DFT results

MnCrNi₂As₂ (space group Pm), 2:2 superlattice / PBEsol / average distance from Mn to its 9 nearest neighbors: 2.548 Å / average distance from Cr to its 9 nearest neighbors: 2.564 Å
Co₂Pt₂CuNi (space group Pmn2₁), 2:2 superlattice / EAM (force field) / shear modulus (VRH average): 54.32 GPa / VRH-averaged elastic modulus E: 149.2 GPa
wurtzite mercury(II) selenide / r2SCAN / volume: 29.7 A^3/atom; vs experimental value: HgSe (F-43m): volume = 28.07 Å³/atom (diffraction)
AuSn2Sb2 (space group Aea2), 1 + 1 superlattice / PET-OMAD-S (machine-learned potential) / Γ-point frequency of the computational cell's topmost phonon branch: 129.8 1/cm
Ge₄S₂TeSe (space group Pm), 2:2 superlattice / PBEsol / volumetric mass density: 5.394 g/cm^3 / avg. NN distance r_NN: 2.585 Å / cell length a: 6.705 Å / length of lattice vector b: 3.906 Å / c-axis lattice parameter: 13.36 Å / interaxial angle β in the conventional cell: 99.06 deg
TaNbS₂F₄ (space group P4/mmm), 1:1 superlattice / PBEsol / formation energy from the elements: -2.05 eV per atom
Fe₄Co₂AgAu (space group Pmmm), 1:1 superlattice / PBEsol (remark: doubtful: it includes the strain energy of another functional's geometry) / formation energy from the elements: 0.19 eV per atom
CuAu-ordered Ga₀.₅In₀.₅P / PET-OMAD-S (machine-learned potential) / volume: 22.7 A^3/atom
GaBiSb2Se6 (space group P1), 1 + 1 superlattice / PBE / formation energy from the elements: -0.30 eV per atom
InGaSSe, 2D form, 2L, θ = 0°, Se-over-hollow registry / HSE06+D3(BJ) / computed direct gap E_g,dir: 2.166 eV
cadmium diiodide, 2D form, 180°-twisted bilayer, I-on-I stacking / PBE / IP: 6.25 eV
BiSbSe₂Te, 2D form, parallel-stacked bilayer, Se on top of Te / revPBE+D3(BJ) / electron affinity (EA): 4.52 eV